{"formula": "iron disilicide", "sg": "Cmce", "xc": "r2SCAN", "depth of absorption at 30.4 nm by TDDFT [nm]": 51.5, "depth of absorption at 58.4 nm by TDDFT [nm]": 13.7, "reflectance at 30.4 nm by TDDFT [%]": 0.44, "reflectance at 58.4 nm by TDDFT [%]": 30.0}
{"formula": "Rb3LaSb2O6", "sg": "P-3m1", "case": "temperature: 300", "xc": "HSE06", "lattice thermal conductivity along c at 300 K by the Boltzmann equation in HSE06 [W/(m K)]": 0.76}
{"formula": "Rb2Te3", "sg": "Pnma", "xc": "AMSET without the carriers' screening of phonons (r²SCAN's bands fitted to HSE06's, with spin-orbit coupling)", "Seebeck coefficient with 10¹⁹ electrons per cm³ at 600 K by AMSET [μV/K]": -441, "rate at which polar phonons scatter electrons in the pure crystal at 600 K [per ps]": 311.8}
{"formula": "MoIr2", "sg": "Immm", "xc": "r2SCAN", "width of the hyperbolic range of photon energy [eV]": 0.00, "chroma C*": 2, "lightness L*": 84, "redness a*": 2, "yellowness b*": -1, "least plasma energy over polarisations [eV]": 4.94}
{"formula": "PKU-5 (Al4B6O15)", "xc": "HSE06", "lattice thermal conductivity in HSE06 at 300 K in the best direction [W/(m K)]": 22.16}
{"formula": "CaF2-type PtGa2", "xc": "Boltzmann equation in r²SCAN", "remark": "without scattering by electrons; metallic, and in good metals electrons carry most of the heat; the lattice part leaves out scattering by electrons, so may be too high", "electronic thermal conductivity by Wiedemann Franz at 300 K (r2SCAN) [W/(m K)]": 67.00, "ratio of the best direction's lattice thermal conductivity to the worst's at 300 K by the Boltzmann equation in r2SCAN": 1.00, "lattice thermal conductivity in its worst direction at 300 K by the Boltzmann equation in r2SCAN [W/(m K)]": 4.60, "mean lattice thermal conductivity in r2SCAN at 300 K [W/(m K)]": 4.6}
{"formula": "Al4CON2", "sg": "I-42m", "xc": "r²SCAN, without spin-orbit coupling, over all directions", "electron effective mass [m_e]": 0.41}
{"formula": "CrB-type LaGa(010) slab", "xc": "r2SCAN", "surface energy [J/m2]": 0.55}
{"formula": "ZnAuGaS3", "sg": "P1", "xc": "r²SCAN+rVV10", "magnetic moment [μB/atom]": 0.00}
{"formula": "LiNiVO4", "sg": "P4322", "case": "temperature: 300", "xc": "Boltzmann equation in r²SCAN+U", "mean width of the phonons, as a share of their frequency, at 300 K by the Boltzmann equation in r2SCAN+U [%]": 2.31, "share of the lattice thermal conductivity that is tunnelling between modes at 300 K by the Boltzmann equation in r2SCAN+U [%]": 9.02}
{"formula": "Sc5Hf5Ge6", "sg": "Amm2", "xc": "r2SCAN", "magnetic moment [μB/atom]": 0.00}
{"formula": "LiNi2O4", "sg": "Imma", "case": "temperature: 300", "xc": "Boltzmann equation in PET-OMat, on a structure that the potential relaxed and DFT didn't", "remark": "without scattering by spins", "lattice thermal conductivity along b at 300 K by the Boltzmann equation in a learned potential [W/(m K)]": 18.34, "lattice thermal conductivity along c at 300 K by the Boltzmann equation in a learned potential [W/(m K)]": 14.64}
{"formula": "Ba2ScO4", "sg": "I4/mmm", "xc": "r2SCAN", "remark": "the magnetic order is undecided", "largest atomic moment [μB]": 0.29, "magnetisation [T]": 0.10, "size of the spin polarisation at Fermi level [%]": 100, "lead of parallel spins over the best other order [meV per magnetic atom]": 5}
{"formula": "SrLaInO4(100) slab", "sg": "Pca2_1", "xc": "r2SCAN", "ionization potential [eV]": 4.38}
{"formula": "spinel magnesium thioaluminate", "xc": "r2SCAN", "bulk modulus [GPa]": 87}
{"formula": "protactinium monocarbide", "sg": "Fm-3m", "xc": "r2SCAN", "density [g/cm³]": 12.27, "energy above competing phases [meV/atom]": -55, "cohesive energy [eV/atom]": 7.52, "states at Fermi level [per eV per atom]": 0.76}
{"formula": "GdAl2", "sg": "Fd-3m", "xc": "r2SCAN", "bulk modulus [GPa]": 82, "experimental value": "bulk modulus 80 GPa"}
{"formula": "Zn2SnS4", "sg": "I-4", "case": "temperature: 300", "xc": "Boltzmann equation in r²SCAN", "mean lattice thermal conductivity at 300 K by the Boltzmann equation in r2SCAN [W/(m K)]": 9.65, "lattice thermal conductivity in r2SCAN at 300 K in the worst direction [W/(m K)]": 9.60, "ratio of the best direction's lattice thermal conductivity to the worst's at 300 K by the Boltzmann equation in r2SCAN": 1.02, "mean width of the phonons, as a share of their frequency, at 300 K by the Boltzmann equation in r2SCAN [%]": 1.07, "share of the lattice thermal conductivity that is tunnelling between modes at 300 K by the Boltzmann equation in r2SCAN [%]": 0.70}
{"formula": "ferroelectric lithium tantalate", "xc": "PBE0", "calculated band gap [eV]": 6.19, "experimental value": "band gap 4.53 eV (powder, diffuse reflectance)"}
{"formula": "antimony selenoiodide", "sg": "Pnma", "xc": "HSE06+D3", "remark": "with a line 70% as strong at 218 cm⁻¹", "strongest Raman line above 50 cm⁻¹ in HSE06 [cm⁻¹]": 55.1}
{"formula": "Fe6RhSi", "sg": "P4/mmm", "xc": "r2SCAN", "density [g/cm³]": 8.01, "energy above competing phases [meV/atom]": 106, "cohesive energy [eV/atom]": 4.89, "states at Fermi level [per eV per atom]": 0.70}
{"formula": "CaLaMnNbO6(010) slab", "sg": "Pc", "xc": "r²SCAN+U", "surface energy [J/m2]": 1.07}
{"formula": "tetraindium triselenide", "sg": "Pnnm", "xc": "r²SCAN+rVV10", "formation energy [eV/atom]": -0.55}
{"formula": "La2O", "sg": "R-3m", "xc": "r²SCAN+rVV10", "volume [Å³/atom]": 25.4}